Formula & Symmetry & System & Method & Remark & Result & experiment \\
\hline
trigonal Ti$_{3}$NbAl$_{2}$ intermetallic & P$\bar{3}$m1 & - & r²SCAN & - & shear modulus of elasticity 68 GPa; Young's modulus 174 GPa & - \\
monoclinic calcium aluminum nitride Ca$_{3}$AlN$_{3}$ & P2$_{1}$/c & (100) surface & r²SCAN & - & surface energy γ 1.03 J m⁻² & - \\
hexagonal iron nickel phosphide FeNiP & P$\bar{6}$2m & - & r²SCAN & - & bulk modulus B$_{0}$ 170 GPa & - \\
monoclinic yttrium manganese iron oxide Y$_{2}$MnFeO$_{6}$ & P2$_{1}$/c & - & r2SCAN+U, by a search for non-collinear orders & - & total magnetization from a noncollinear calculation 0.00 μB per formula unit & - \\
rhombohedral Ba$_{2}$NF & R$\bar{3}$m & - & r²SCAN & - & average volume per atom 22.9 Å3/atom & - \\
Ta3GaC & Cmcm & - & r²SCAN & - & average volume per atom 14.6 Å3/atom & - \\
hexagonal HfTi$_{3}$ intermetallic & P6/mmm & - & r²SCAN & - & ΔE$_{f}$ -0.01 eV atom⁻¹ & - \\
rhombohedral SnP$_{2}$Se$_{6}$ & R3 & - & the Wannier-Mott model (on r2SCAN's masses and permittivity) & - & E$_{b}$ (Wannier-Mott) 0.069 eV; Wannier exciton Bohr radius a$_{X}$ 14.6 Å & - \\
monoclinic Co$_{2}$Al$_{9}$ intermetallic & P2$_{1}$/c & - & r²SCAN & - & shear modulus of elasticity 83 GPa; Young's modulus 201 GPa & - \\
orthorhombic CoSn$_{4}$ intermetallic & Ccce & - & r²SCAN & the magnetic order is undecided & maximum local magnetic moment 0.50 μ_B; magnetization 0.00 T; magnitude of the spin polarization at the Fermi level 0.00 %; E(lowest non-FM order) − E(FM) -2 meV per magnetic atom & - \\
tetragonal Ni$_{15}$Cu$_{4}$Ga intermetallic & P4/mmm & - & r²SCAN & - & ρ$_{calc}$ 9.28 g/cm^3; energy above the lowest-energy combination of other phases 47 meV atom⁻¹; cohesive energy of the solid 4.42 eV atom⁻¹; total DOS at the Fermi energy 0.76 per eV per atom & - \\
orthorhombic LiSi$_{2}$N$_{3}$ & Cmc2$_{1}$ & - & diffusion Monte Carlo on cohesion (with LDA's fixed nodes, against r2SCAN) & - & diffusion Monte Carlo correction to the cohesive energy 0.06 eV atom⁻¹ & - \\
L11 CuNi & - & - & PBEsol with the coupling to phonons & - & electronic heat capacity coefficient γ$_{el}$ 3.94 mJ/(mol K²) & - \\
CuGa3P2Se2 & P-4m2 & - & a photovoltaic cell's simulation (drift-diffusion, with HSE06's gap and AMSET on r2SCAN's bands) & - & η$_{PV}$ (405 nm laser illumination) 34.1 %; FF under 405 nm laser irradiation 86 %; short-circuit current per unit incident power under 405 nm laser illumination 316 mA/W; open-circuit voltage (V$_{OC}$) at a laser wavelength of 405 nm 1.26 V & - \\
orthorhombic magnesium rhodium germanide MgRhGe$_{2}$ & Cmcm & (112) surface & r²SCAN & - & surface energy γ 0.97 J m⁻² & - \\
chalcopyrite AgGaSe2 & I-42d & - & derived from DFT (r2SCAN) & - & starting DFT (r2SCAN) gap for G0W0 0.84 eV & - \\
BeHgTe2(114) surface & I-42d, #122 & - & r2SCAN+rVV10 & - & surface energy γ 0.53 J m⁻² & - \\
B4 MgSe & - & - & HSE & - & theoretical VBM–CBM gap 3.64 eV & MgSe (zinc blende, F-43m): band gap = 4.05 eV (300 K) \\
triclinic CuAg$_{2}$PO$_{4}$ & P1 & - & r²SCAN & - & ΔE$_{f}$ -1.25 eV atom⁻¹ & - \\
monoclinic Mn$_{4}$SiO$_{7}$TeCl$_{2}$ & P2$_{1}$/m & - & r2SCAN+U+rVV10 & - & ΔE$_{f}$ -2.04 eV atom⁻¹ & - \\
cubic Co$_{2}$VAl intermetallic & Fm$\bar{3}$m & - & r²SCAN & - & net magnetization 0.50 Bohr magnetons per atom & saturation moment per atom = 0.4875 μB \\
nisbite (NiSb$_{2}$) & - & - & r²SCAN & - & net magnetization 0.00 Bohr magnetons per atom & - \\
CuAl2AsSe2 & I-4m2 & - & r2SCAN+rVV10 & - & ρ$_{calc}$ 4.45 g/cm^3; energy above the lowest-energy combination of other phases 13 meV atom⁻¹; cohesive energy of the solid 4.03 eV atom⁻¹ & - \\
cubic lanthanum rhodium telluride LaRhTe & F$\bar{4}$3m & - & r²SCAN & - & ρ$_{calc}$ 8.01 g/cm^3; energy above the lowest-energy combination of other phases 27 meV atom⁻¹; cohesive energy of the solid 5.15 eV atom⁻¹ & - \\
triclinic vanadium oxide V$_{25}$O$_{32}$ & P1 & - & r2SCAN+U & - & ΔE$_{f}$ -2.36 eV atom⁻¹ & - \\
monoclinic nickel tantalum oxide Ni$_{2}$Ta$_{8}$O$_{15}$ & C2/c & (101) surface & r²SCAN & perhaps lowered by a distortion & surface energy γ 1.00 J m⁻² & - \\
tetragonal hafnium vanadium germanide HfVGe & I4/mmm & - & PBEsol+DMFT at 600 K with a fixed double counting & - & share of the density of states projected onto magnetic ions at the poorer gap edge in dynamical mean-field theory (0 if there is no gap or a wide band sets it) 0.00 % & - \\
C18H5BO2NSClF10 & P-1 & - & HSE06+D3 & - & ΔE$_{f}$ -0.58 eV atom⁻¹ & - \\
Mn2Al & I4/mmm & (001) surface & r²SCAN & - & surface energy γ 1.93 J m⁻² & - \\
Ca4Hf3O10 & Cmce & - & r2SCANh & - & net magnetization 0.00 Bohr magnetons per atom & - \\
kyanite (Al$_{2}$SiO$_{5}$) & P$\bar{1}$ & - & G0W0 with the Bethe-Salpeter equation (from r2SCAN) & - & lowest direct excitonic transition energy from G₀W₀ and the Bethe–Salpeter equation 8.81 eV; theoretical binding energy of the exciton associated with the optical gap 0.65 eV & - \\
rhombohedral GdMn$_{2}$ intermetallic & R$\bar{3}$m & - & r²SCAN & the magnetic order is undecided & net magnetization 1.58 Bohr magnetons per atom & GdMn2 (MgCu2 type (C15), Fd-3m): saturation moment per atom = 0.95 μB (0 K) \\